Task: estimate the r²SCAN+rVV10 result for Ni2PdSe4 in Cmmm.
Answer: density of states within about 0.4 eV of the Fermi energy 0.619 states/eV per atom

Q: What does r²SCAN give for Ge5Si in I-4m2 (+1.6% biaxial strain in the (001) plane)?
A: The V/N is 23 A^3/atom.

Task: estimate the r²SCAN+SOC result for orthorhombic TaNbMo₈ in Cmmm, #65 (ε_biax = -1% in the (001) plane).
Answer: V/N 16 A^3/atom

Task: estimate the LDA result for rhombohedral KNaLiP in R3m, #160.
Answer: V/N 24 A^3/atom

Task: estimate the HSE12s result for monoclinic MgPb₂I₆ in C2/m, #12 (under uniaxial strain of -1.5% in the [010] direction).
Answer: calculated minimum direct band gap 3.310 eV

Q: What does HSE06 give for rhombohedral BiFeO3 in R3c (-3% biaxial strain in the (0001) plane)?
A: The softest optical mode frequency at q = 0 (negative if unstable) is 87.51 cm⁻¹.

Q: What does TASK give for rhombohedral MgSiO₃ in R32, #155?
A: The orientationally averaged effective hole mass (harmonic average) is 2.960 m_0.

Q: What does PBEsol give for cubic Ti₂CoGe in F4̄3m, #216 (remark: without LO-TO splitting)?
A: The highest phonon wavenumber at q = 0 (without LO–TO splitting) is 282 cm⁻¹.

Task: estimate the r²SCANh result for zinc-blende SiGe (at 3 GPa).
Answer: calculated minimum direct band gap 3.041 eV

Task: estimate the r²SCAN result for NiAs-type MgTe in P63/mmc (+4.5% shear strain between [1-100] and [11-20]).
Answer: softest optical mode frequency at q = 0 (negative if unstable) 91.65 cm⁻¹, average high-frequency dielectric constant 7.594 and mean long-wavelength refractive index 2.756

Q: What does MS1 give for rhombohedral CaCuF₆ in R3̄, #148 (ε_biax = +1.6% in the (0001) plane) (remark: doubtful: the average over energy may be far from the value at the Fermi level itself, and can even change the other way)?
A: The density of states within about 0.2 eV of the Fermi energy is 0.657 states/eV per atom.

Q: What does r²SCAN give for tetragonal Au₂CuSbSe₄ in I4̄2m, #121 (at 1.5 GPa) (remark: without LO-TO splitting)?
A: The highest phonon wavenumber at q = 0 (without LO–TO splitting) is 195 cm⁻¹.

Task: estimate the HSE12s result for monoclinic Cs₂Rb₂TlBr₅ in C2, #5.
Answer: G_VRH 5.97 GPa, Young's modulus E in the Hill approximation 15.36 GPa, maximum zone-centre phonon frequency ω_max of the modelled cell 89.92 cm⁻¹, excess enthalpy over a mechanical mixture of I4 Cs₄TlBr₅ and I4 Rb₄TlBr₅ 4.569 meV/atom, Poisson's ratio from the Hill-averaged bulk and shear moduli 0.286 and polycrystalline P-wave velocity 2.258 km/s

Task: estimate the LDA result for tetragonal NaMnSb in P4/nmm, #129 (under uniaxial strain of -0.5% in the [100] direction).
Answer: largest local spin magnetic moment μ_spin 4.490 μ_B
Experiment gives unstrained NaMnSb (P4/nmm) an ordered moment of 4.08 μB (powder, for Mn, 24 K, neutron diffraction).

Task: estimate the LC-ωPBE+SOC result for chalcopyrite MgGeP₂ (+1.5% [100]/[001] shear strain).
Answer: softest optical mode frequency at q = 0 (negative if unstable) 126.8 cm⁻¹

Task: estimate the LDA result for tetragonal Rb₂NaAsBr₂Cl₄ in I4/mmm, #139.
Answer: conduction-band effective mass 0.47 m_0